{"formula": "AuInSb2", "sg": "No. 123", "xc": "PBEsol", "remark": "doubtful", "avg. Fermi velocity v_F [10⁵ m/s]": 7.848}
{"formula": "YAuSTe", "sg": "R-3m", "xc": "HSE12", "minimum optical phonon frequency ω_min at the Γ point (imaginary modes negative) [cm⁻¹]": -31.58}
{"formula": "ZnSc2O", "sg": "No. 160", "case": "on the lattice of MgSc2O", "xc": "PBEsol", "calculated band gap [eV]": 0.00}
{"formula": "ZnMoN2", "sg": "P63mc", "case": "+3% biaxial strain in the (10-10) plane, other dimensions held", "xc": "PBEsol", "remark": "without LO-TO splitting", "highest-frequency Γ mode without LO–TO splitting [cm⁻¹]": 757}
{"formula": "WC-type molybdenum monophosphide", "case": "-2% biaxial strain in the (11-20) plane", "measured": "unstrained MoP (P-6m2): band gap 0 eV (a metal, no gap)", "xc": "PBEsol+DMFT", "calculated band gap [eV]": 0.00}
{"formula": "LaBrClI", "sg": "Pm", "case": "+1.12% shear strain between [100] and [010]", "xc": "PBEsol", "E_strained − E_unstrained [meV/atom]": 0.264, "shear component of the stress tensor [GPa]": 0.246}
{"formula": "ordered ScAgAl0.5Ga0.5", "sg": "No. 38", "xc": "r²SCAN+rVV10", "near-Fermi-level density of states (DOS, window half-width ≈ 0.4 eV) [states/eV per atom]": 0.603}
{"formula": "YSc2GaN", "sg": "P4/mmm", "xc": "AM05", "near-Fermi-level density of states (DOS, window half-width ≈ 0.2 eV) [states/eV per atom]": 0.429}
{"formula": "MgHfIrZn", "sg": "No. 216", "xc": "PBEsol", "remark": "without LO-TO splitting", "highest-frequency Γ mode without LO–TO splitting [cm⁻¹]": 284}
{"formula": "ZrNi2Si2", "sg": "No. 139", "case": "-0.75% biaxial strain in the (110) plane", "xc": "r2SCAN", "remark": "without LO-TO splitting", "highest-frequency Γ mode without LO–TO splitting [cm⁻¹]": 503}
{"formula": "CsBe4As3", "sg": "No. 123", "xc": "r2SCAN", "harmonic average of the effective mass of holes over crystal directions [m_0]": 0.282}
{"formula": "Ba3GeSe5", "sg": "No. 140", "xc": "MACE-MPA-0+D3(BJ) (machine-learned potential)", "ΔH_f [eV/atom]": -1.51}
{"formula": "ordered Ga0.2Al0.8N", "sg": "No. 87", "case": "+0.5% uniaxial strain along [001]", "xc": "PBEsol", "E_strained − E_unstrained [meV/atom]": 0.201, "uniaxial stress σ (positive in tension) [GPa]": 1.600}
{"formula": "ordered Si0.5Ge0.25Sn0.25", "sg": "No. 42", "case": "at 2 GPa", "xc": "r2SCAN", "volume [Å3/atom]": 24.7}
{"formula": "TiCuAl", "sg": "No. 129", "xc": "r²SCAN+SOC", "near-Fermi-level density of states (DOS, window half-width ≈ 0.2 eV) [states/eV per atom]": 0.608}
{"formula": "2H-tungsten(IV) sulfide", "sg": "No. 194", "measured": "highest zone-centre phonon 438.3 cm⁻¹ (powder, 300 K, infrared reflectance)", "xc": "rev-vdW-DF2", "remark": "without LO-TO splitting", "highest-frequency Γ mode without LO–TO splitting [cm⁻¹]": 431}
{"formula": "tetragonal BaPbO3", "sg": "I4/mcm", "case": "-1% biaxial strain in the (100) plane", "xc": "optB88-vdW", "remark": "doubtful: the gap is so narrow that the bands may be crossed or inverted", "calculated band gap [eV]": 0.10}
{"formula": "MgTiIrIn", "sg": "No. 216", "xc": "PBEsol+DMFT", "maximum dynamically screened moment of a d shell in the paramagnetic state [μ_B]": 0.044, "largest instantaneous d-shell magnetic moment [μ_B]": 1.645}
{"formula": "Pb3GeO", "sg": "No. 74", "xc": "r2SCAN", "remark": "without LO-TO splitting", "highest-frequency Γ mode without LO–TO splitting [cm⁻¹]": 289}
{"formula": "CdBe3S3Se", "sg": "No. 25", "xc": "r2SCAN", "remark": "without LO-TO splitting", "highest-frequency Γ mode without LO–TO splitting [cm⁻¹]": 613}
{"formula": "Al6PAs2Sb3", "sg": "P3m1", "xc": "LDA", "remark": "doubtful: it includes the strain energy of another functional's geometry", "ΔH_f [eV/atom]": -0.27}
{"formula": "Li2AuCu3", "sg": "No. 123", "xc": "optPBE-vdW", "ΔH_f [eV/atom]": -0.08}
{"formula": "strontium monosilicide", "sg": "No. 166", "measured": "SrSi (Cmcm): volume 27.64 Å³/atom (diffraction)", "xc": "BEEF-vdW", "volume [Å3/atom]": 30.6}
{"formula": "CoNi3Mn4", "sg": "No. 229", "xc": "PBEsol", "net magnetization [Bohr magnetons per atom]": 2.21}